Computed values

* GeSi₃ (R3m), (0001) biaxial strain, ε = -1.2%: Tersoff (force field) lowest ω_opt(Γ) (< 0 if imaginary) 147.1 cm⁻¹
* SnPtSe₄, two-dimensional (2D) nanosheet, both in-plane lattice constants changed by +2%: PET-OMAD-S (machine-learned potential) lowest ω_opt(Γ) (< 0 if imaginary) 71.48 cm⁻¹
* KSrCO3F (P-6m2), +4.5% uniaxial strain along [0001]: r²SCAN lowest ω_opt(Γ) (< 0 if imaginary) 73.81 cm⁻¹, average electronic part of the relative permittivity 2.218, long-wavelength refractive index n_∞ averaged over polarisation directions 1.489, birefringence (n_e − n_o) -0.110 [experiment: unstrained KSrCO3F (P-6m2): size of the birefringence 0.1049 (at 1064 nm, refractive indices measured at five wavelengths)]
* rock-salt CaTe (Fm3̄m), uniaxially strained by +2% along [001]: r²SCAN lowest ω_opt(Γ) (< 0 if imaginary) 135.2 cm⁻¹
* zinc-blende BP (F4̄3m), (001) biaxial strain, ε = -3%: MACE-MPA-0 (machine-learned potential) lowest ω_opt(Γ) (< 0 if imaginary) 514.2 cm⁻¹
* SnGeO₂ (P4/nmm), (001) biaxial strain, ε = -3%: r2SCAN+rVV10 lowest ω_opt(Γ) (< 0 if imaginary) 61.30 cm⁻¹
* GaAl₃N₄ (P4̄3m), applied [001]–[110] shear of +1.8%: GGA-PBEsol lowest ω_opt(Γ) (< 0 if imaginary) 242.3 cm⁻¹
* Ga₂PAs (P4̄m2): GGA-PBE lowest ω_opt(Γ) (< 0 if imaginary) 69.09 cm⁻¹
* hcp Cu (P6₃/mmc), (0001) biaxial strain, ε = +2%: r²SCAN lowest ω_opt(Γ) (< 0 if imaginary) 121.3 cm⁻¹
* hexagonal ReB₂, +2% [11̄00] uniaxial strain, lateral dimensions fixed: r²SCAN lowest ω_opt(Γ) (< 0 if imaginary) 148.4 cm⁻¹
* ScGaN₂ (P3m1): GGA-PBE lowest ω_opt(Γ) (< 0 if imaginary) 143.6 cm⁻¹, average electronic part of the relative permittivity 6.608, long-wavelength refractive index n_∞ averaged over polarisation directions 2.571, birefringence (n_e − n_o) -0.050
* TiSiO₄ (Cmmm): rigid-ion Morse (force field) lowest ω_opt(Γ) (< 0 if imaginary) 38.39 cm⁻¹